Computed values

With DFT (PBEsol), we obtain for the point defect Sb_Ge in GeSiO4 (I41md) (1/6 substitution) a lattice constant a of 6.170 Å, a lattice constant c of 5.663 Å, a mean distance from the doped site to its 6 nearest neighbours of 2.032 Å and a change in volume per atom of 4.049 %.

Calculations on Bi substituting for Sc in ScGe2SbTe5 (P3m1) (1 in 4) with rev-vdW-DF2 yield a lattice constant a of 4.241 Å, a mean distance from the doped site to its 6 nearest neighbours of 3.130 Å and a change in volume per atom of 1.654 %.

Calculations on the point defect Ge_Ga (site 2 of 8) in Ga8Se7S (Cm) (1/16 substitution) with PBE+D3(BJ) yield a lattice constant a of 32.29 Å, a lattice constant b of 3.781 Å, a lattice constant c of 6.500 Å, a mean distance from the doped site to its 4 nearest neighbours of 2.503 Å and a change in volume per atom of 0.808 %.

Calculations on CeTe3 (Cmcm) with PBE+D3(BJ) yield a lattice constant a of 4.362 Å, a lattice constant b of 25.03 Å, a lattice constant c of 4.371 Å, a density of 7.279 g/cm³, a mean distance to the nearest neighbour of 3.152 Å and a mean spacing of the layers of 12.51 Å. Experimentally, CeTe3 (Cmcm) has b = 26.02 Å (single crystal, X-ray diffraction, on the paper's own axes).

With DFT (PBE), we obtain for VWGe2Si2 (Cmmm) a lattice constant a of 4.606 Å, a lattice constant b of 8.036 Å, a lattice constant c of 4.618 Å, a density of 8.477 g/cm³, a mean distance to the nearest neighbour of 2.617 Å and a shortest distance between two atoms of 2.560 Å.

Calculations on the point defect In_Hf (site 2 of 2) in RuHf2NbO8 (Cmm2) (1/4 substitution) with DFT (PBE) yield a lattice constant a of 6.798 Å, a lattice constant b of 6.813 Å, a lattice constant c of 6.308 Å, a mean distance from the doped site to its 6 nearest neighbours of 2.188 Å and a change in volume per atom of 0.519 %.

With PBE+D3(BJ), we obtain for the point defect Cl_S (site 2 of 3) in Hf2ZrS6 (P-3m1) (1/24 substitution) a lattice constant a of 3.601 Å, a lattice constant c of 17.30 Å, a mean distance from the doped site to its 3 nearest neighbours of 2.646 Å and a change in volume per atom of -0.154 %.

With PBE+D3(BJ), we obtain for the point defect Cl_Se in VSe2 (P-3m1) (doped at 1 in 16, biaxially strained by +1.5% in the (0001) plane) a lattice constant a of 3.342 Å, a lattice constant c of 5.953 Å, a mean distance from the doped site to its 3 nearest neighbours of 2.488 Å and a change in volume per atom of 0.641 %.

Calculations on the point defect Bi_Sn in CdSnO3 (R32) (1/6 substitution) with DFT (PBEsol) yield a lattice constant a of 5.606 Å, a lattice constant c of 14.52 Å, a mean distance from the doped site to its 6 nearest neighbours of 2.240 Å and a change in volume per atom of 2.007 %.

With DFT (PBEsol), we obtain for InSn (Pm-3m) a lattice constant a of 3.734 Å.

With PBE+D3(BJ), we obtain for P substituting for S (next to 2 Hf and 1 Ti) in HfTiS2Se2 (Pm) (1 in 8) a lattice constant a of 5.778 Å, a lattice constant b of 3.543 Å, a lattice constant c of 6.146 Å, a mean distance from the doped site to its 3 nearest neighbours of 2.488 Å and a change in volume per atom of -1.401 %.

Calculations on Br substituting for Te (site 2 of 4) in SnGe4STe4 (R3m) (8.33% Br) with r2SCAN+rVV10 yield a lattice constant a of 4.184 Å, a lattice constant c of 53.24 Å, a mean distance from the doped site to its 3 nearest neighbours of 2.929 Å and a change in volume per atom of -0.386 %.

Calculations on TiPN3 (C2/c) with DFT (PBEsol) yield a lattice constant a of 9.347 Å, a lattice constant b of 8.630 Å and a lattice constant c of 4.963 Å.

Calculations on Ti5C2N3 (R-3m) with DFT (PBEsol) yield a lattice constant a of 2.998 Å and a lattice constant c of 36.76 Å.

With r2SCAN meta-GGA, we obtain for Ga substituting for Si in WTiSi2 (P-6m2) (5.56% Ga) a lattice constant a of 2.949 Å, a lattice constant c of 7.895 Å, a mean distance from the doped site to its 12 nearest neighbours of 2.786 Å and a change in volume per atom of 0.200 %.

With DFT (PBEsol), we obtain for ZrVF6 (I4/mmm) a lattice constant a of 5.712 Å and a lattice constant c of 8.073 Å.

With PBE+D3(BJ), we obtain for Ti2N2ClBr (R3m) a lattice constant a of 3.397 Å and a lattice constant c of 27.56 Å.

Calculations on GaAlSe3 (R3c) with DFT (PBE) yield a lattice constant a of 6.519 Å, a lattice constant c of 17.63 Å, a density of 5.123 g/cm³, a mean distance to the nearest neighbour of 2.555 Å and a mean distance from Al to its 6 nearest neighbours of 2.585 Å.

Calculations on HfTiN (Cmmm) with r2SCAN meta-GGA yield a lattice constant a of 7.021 Å, a lattice constant b of 7.499 Å and a lattice constant c of 3.142 Å.

With DFT (PBE), we obtain for Sc3AlN4 (C2/m) a lattice constant a of 10.33 Å, a lattice constant b of 3.120 Å and a lattice constant c of 5.427 Å.

With DFT (PBEsol), we obtain for the point defect Zr_Nb in NbMoCo4 (F-43m) (1/4 substitution) a lattice constant a of 6.604 Å, a mean distance from the doped site to its 16 nearest neighbours of 2.804 Å and a change in volume per atom of 1.040 %.

With rev-vdW-DF2, we obtain for the point defect Bi_Te (next to 6 Ge) in Ge2As2Te5 (P-3m1) (1/20 substitution) a lattice constant a of 4.136 Å and a mean distance from the doped site to its 6 nearest neighbours of 2.950 Å.

Calculations on a two-dimensional crystal of Sb2STe2 with DFT (PBEsol) yield a lattice constant a of 4.115 Å and a height between the outermost atoms of 7.093 Å.

With DFT (PBEsol), we obtain for the point defect Mg_Ag in CoAg (R-3m) (1/16 substitution) a lattice constant a of 2.665 Å, a lattice constant c of 13.37 Å, a mean distance from the doped site to its 12 nearest neighbours of 2.678 Å and a change in volume per atom of -0.186 %.

Calculations on In2Al3P2As3 (R3m) with DFT (PBE) yield a lattice constant a of 4.112 Å, a lattice constant c of 50.48 Å, a density of 4.025 g/cm³, a mean distance to the nearest neighbour of 2.475 Å and a shortest distance between two atoms of 2.372 Å.

With DFT (PBE), we obtain for the point defect Zn_Al in In3AlO6 (R3) (1/4 substitution) a lattice constant a of 5.420 Å, a lattice constant c of 14.34 Å, a mean distance from the doped site to its 6 nearest neighbours of 2.113 Å and a change in volume per atom of 1.599 %.

With PBE+D3(BJ), we obtain for the point defect Sb_S (site 1 of 5) in HfSn2S5Se (P3m1) (5% Sb doping) a lattice constant a of 3.686 Å, a lattice constant c of 17.45 Å, a mean distance from the doped site to its 3 nearest neighbours of 2.925 Å and a change in volume per atom of 0.500 %.

Calculations on the point defect Sb_S in a sheet of B6C3SeS2 (1/6 substitution) with DFT (PBEsol) yield a lattice constant a of 4.997 Å, a height between the outermost atoms of 3.353 Å, a mean distance from the doped site to its 3 nearest neighbours of 2.301 Å and a change in area per atom of 0.622 %.

With DFT (PBE), we obtain for the point defect Pb_As (3-fold site) in RbLaAl2As2 (Pm) (1/8 substitution) a lattice constant a of 5.603 Å, a lattice constant b of 4.108 Å, a lattice constant c of 9.051 Å, a mean distance from the doped site to its 3 nearest neighbours of 2.932 Å and a change in volume per atom of 1.080 %.

With DFT (PBE), we obtain for the point defect S_N in zinc blende InN (1/16 substitution) a lattice constant a of 5.111 Å, a mean distance from the doped site to its 4 nearest neighbours of 2.536 Å and a change in volume per atom of 3.581 %.

Calculations on the point defect Ti_Lu in LuCoMnSi2 (I-4m2) (1/5 substitution) with DFT (PBE) yield a lattice constant a of 3.807 Å, a lattice constant c of 9.980 Å, a mean distance from the doped site to its 16 nearest neighbours of 3.024 Å and a change in volume per atom of -1.973 %.

With PBE+D3(BJ), we obtain for Se substituting for Cl (site 4 of 4) in HfTiCl8 (P2) (1 in 24) a lattice constant a of 6.078 Å, a lattice constant b of 7.310 Å, a lattice constant c of 6.262 Å, a mean distance from the doped site to its 2 nearest neighbours of 2.657 Å and a change in volume per atom of 0.143 %.